Computed values

With r²SCANh, we obtain for alpha-molybdenum disilicide (I4/mmm, no. 139) a volume per atom of 13.2 Å3/atom. Measurements on it find a volume of 13.42 Å³/atom (diffraction).
With PBE0, we obtain for YCl3 (C2/m) a calculated VBM–CBM gap of 7.22 eV.
Calculations on lanthanum calcium oxyborate (Ca4LaO(BO3)3) (Cm, no. 8) with vdW-DF3-opt2 yield an isotropic shear modulus of 39.7 GPa, an isotropic modulus of elasticity E of 105 GPa, a Poisson coefficient ν in the isotropic approximation of 0.325, an elastic stiffness constant C11 of 155 GPa, an elastic stiffness constant C12 of 66.8 GPa and an elastic stiffness constant C13 of 83.7 GPa.
With PBE+D3, we obtain for cubic nickel(II) oxide (remark: D3 may have made this false) a Ni spin moment of 1.36 μ_B. Experiment gives NiO (Fm-3m) an ordered moment of 1.8 μB (rock salt, for Ni, approximate).